Calculated properties

* trigonal Mg2Sb2Sr [P-3m1], Mg-site Al, 1 of 12 replaced: DFT-r2SCAN calculated largest energy gap near the Fermi level 1.157 eV, calculated HOMO-LUMO gap 0.000 eV
* GeP3 [R-3m]: PET-MAD-S 1.6 (machine-learned potential) formation energy from the elements 0.04 eV per atom
* trigonal CoCuSn2 (10-10) [P-3m1], 13.8 Å thick layer: DFT-r2SCAN work function Φ 4.37 eV
* orthorhombic GeSc2Se2Te2 (100) [Imm2], 8.6 Å thick layer: DFT-r2SCAN E_vac − E_CBM 4.04 eV
* monoclinic FeGaLuO4 [Cm]: DFT-r2SCAN net magnetic moment μ 0.58 Bohr magnetons per atom
* rhombohedral MgO3Si [R3c]: DFT-HSE06 calculated band-gap energy 6.81 eV; vs measured: MgO3Si (enstatite, Pbca): band gap 8.8 eV (300 K, normal-incidence specular reflectance)
* tetragonal CoNiSi4 [P4/mmm], neutral H interstitial, supercell of 24 atoms: DFT (LDA) DOS within ~0.4 eV of EF 0.168 states/eV per atom
* CdSb4 [P21/c], (001) surface, 4.5 Å film: DFT-PBE specific surface energy 0.26 J m⁻²
* beta-Si2Sr (110) [I41/amd], 4.7 Å thick layer: DFT-PBE DOS within ~0.2 eV of EF 0.356 states/eV per atom
* trigonal Be2CsF8Na2Rb [P3]: DFT-PBEsol polycrystalline transverse sound velocity 1.730 km s⁻¹, ΘD (elastic) 224.9 K
* monoclinic FeNi [P2/m]: DFT-PBE shortest interatomic distance 2.488 Å
* Sn2Si2S4Te3Se, sheet: vdW-DF-C09 (remark: doubtful) work function Φ 4.79 eV
* tetragonal S2Si [I-42d]: DFT-PBEsol a 5.490 Å, lattice constant c 8.624 Å, density 2.357 g/cm3, mean nearest-neighbour distance 2.144 Å, average bond length from S to its 2 closest atoms 2.144 Å; vs measured: a = 5.42, c = 8.718 Å (diffraction); S2Si (orthorhombic, Ibam): density 2.04 g/cm³
* ZrGeO4 [I-4m2], (100) surface, 7.6 Å film: DFT-PBE E_vac − E_CBM 3.78 eV
* MgZn4O5 [C2/m], (100) surface, 4.3 Å film: HSEsol calculated band-gap energy 1.14 eV; vs measured: Mg0.2Zn0.8O (wurtzite, P63mc): band gap 3.58 eV (film, 300 K, UV-Vis transmittance and reflectance)
* SnSi6Ge7 [Cm]: GFN1-xTB (tight binding) calculated HOMO-LUMO gap 0.029 eV
* tetragonal Cl12Cs3Sn2Tl [P-4m2]: DFT-PBEsol (remark: doubtful) directional harmonic mean hole mass ⟨1/mh*⟩⁻¹ 1.706 m₀
* cubic F6ScY [Fm-3m]: DFT (LDA) (remark: doubtful) electron effective mass 1.80 m₀
* beta-InSe, 2D slab, 1L nanosheet: PBE+D3(BJ) cleaving energy 0.30 J m⁻²
* monoclinic Cl2Hg3O2 [P21/c]: DFT-r2SCAN (remark: doubtful: it includes the strain energy of another functional's geometry) formation energy from the elements -0.60 eV per atom
* hexagonal MoP (10-10) [P63/mmc], 5.5 Å thick layer: PW91 (remark: doubtful: it includes the strain energy of another functional's geometry) specific surface energy 1.48 J m⁻²
* rutile (O2Ti), (101) slab, 5.0 Å thick layer: DFT-HSE06 calculated band-gap energy 4.01 eV; vs measured: bulk O2Ti (rutile, P42/mnm): band gap 3.0 eV (bulk)
* cubic Mg2O4Si [Fd-3m], neutral Mg antisite on the Si site, 56-atom supercell, referenced to the pure elements: PET-OMat-S (machine-learned potential) E_f 5.94 eV
* orthorhombic MoTa2W2 (010) [Fmm2], 9.1 Å thick layer: DFT-r2SCAN (remark: doubtful: it includes the strain energy of another functional's geometry) specific surface energy 2.95 J m⁻²
* CdCl2-type Cl2Co [R-3m], 2D slab, N = 2 layers: DFT (LDA) largest local magnetic moment (spin contribution) 2.465 μ_B
* rhombohedral BaNb2O11V2 [R-3m], neutral Li interstitial, supercell of 32 atoms: DFT-PBE (remark: doubtful) total spin magnetic moment of the cell 0.242 μ_B, largest local magnetic moment (spin contribution) 0.077 μ_B
* trigonal CMoSiW [P3m1], neutral C self-interstitial, 36-atom supercell, referenced to the pure elements: PET-OMat-S (machine-learned potential) E_f 1.90 eV
* monoclinic HfSi2Ti (010) [P21/m], 7.4 Å thick layer: DFT-PBE specific surface energy 1.84 J m⁻²
* orthorhombic In2N3Y (010) [Immm], 4.8 Å thick layer: PET-OMAD-S+D3(BJ) (machine-learned potential) specific surface energy 1.34 J m⁻²
* rhombohedral Sb2Te3 [R-3m], 2D slab, N = 3 layers: PBE+D3(BJ) cleaving energy 0.48 J m⁻²
* trigonal CdP2Sn (11-20) [P3m1], 8.3 Å thick layer: DFT-PBEsol mean nearest-neighbour distance 2.475 Å, film thickness measured between the outermost atomic centers 7.128 Å, shortest interatomic distance 2.395 Å
* triclinic Ge2Mg4N8SiSn [P1]: PBE0@PBE calculated band-gap energy 4.53 eV